Computed values

ordered Mn₂Ga₀.₅Al₂.₅ (C2/m)
functional: DFT (PBEsol)
longitudinal sound velocity v_l (polycrystalline): 6.551 km s⁻¹
aggregate shear-wave velocity V_S: 3.812 km s⁻¹
Debye temperature from elastic wave velocities: 520.6 K

CsAgSnCl₆ (P312), (11-20)-oriented surface, t_film = 13.6 Å
functional: DFT-LDA
E_vac − E_CBM: 4.96 eV

LaPdHg (P31m), Zn_Pd defect (next to 6 Hg and 3 La), site fraction 1/9
functional: r2SCAN meta-GGA
length of lattice vector a: 7.846 Å
lattice constant c: 4.019 Å
mean dopant–neighbour distance over the 9 closest atoms: 2.959 Å
lattice volume change on a per-atom basis: 0.129 %

TiGeN₂O (Cc), Ga_Ge defect, site fraction 1/6
functional: HSE06 hybrid DFT
theoretical widest band gap in the vicinity of the Fermi level: 2.421 eV
theoretical gap between the highest occupied and lowest unoccupied levels: 1.486 eV
cell spin magnetic moment: 1 μ_B
largest local magnetic moment (spin contribution): 0.674 μ_B

Mg₂AgGaSe₂S₂ (Fmm2)
functional: SevenNet-l3i5 (machine-learned potential)
aggregate shear-wave velocity V_S: 2.099 km s⁻¹
Debye temperature from elastic wave velocities: 242.2 K

Sc5Ge3 (No. 193), sodium-for-scandium substitution (15-fold site), 1 in 20
functional: r2SCAN meta-GGA
length of lattice vector a: 7.932 Å
lattice constant c: 5.961 Å
mean dopant–neighbour distance over the 15 closest atoms: 3.305 Å
lattice volume change on a per-atom basis: 0.925 %

Ti₂CoNiSi₂ (Pmc2₁), V_Ni⁰ defect, 24-atom host supercell, chemical potentials taken from the elemental phases
functional: HSE06 hybrid DFT
remark: doubtful: it includes the strain energy of another functional's geometry
E_f: 2.66 eV

NiAs-type AlAs, vanadium atom occupying an aluminum lattice site, site fraction 1/36
functional: DFT (PBEsol)
remark: doubtful
DOS within ~0.4 eV of E_F: 0.281 states/eV per atom

YMnAu₄ (P4/mmm)
functional: DFT-LDA
magnetic moment per atom: 0.66 μB per atom

L21 Co₂FeAl
functional: DFT (PBEsol)
DOS within ~0.4 eV of E_F: 0.442 states/eV per atom
spin polarisation in the vicinity of the Fermi level: -3.03 %
largest local magnetic moment (spin contribution): 2.738 μ_B
experiment: CoFe0.5Al0.5 (Pm-3m): ordered moment 2.68 μB (film, 10 nm, for Fe, 300 K, XMCD sum rules)

CdMn₂Br₆ (P-31m), 2D form, layer count 1
functional: rVV10
formation energy: -0.97 eV per atom

HfCoSi (P4/nmm), (100)-oriented surface, t_film = 11.1 Å
functional: r2SCAN+rVV10
DOS within ~0.2 eV of E_F: 0.650 states/eV per atom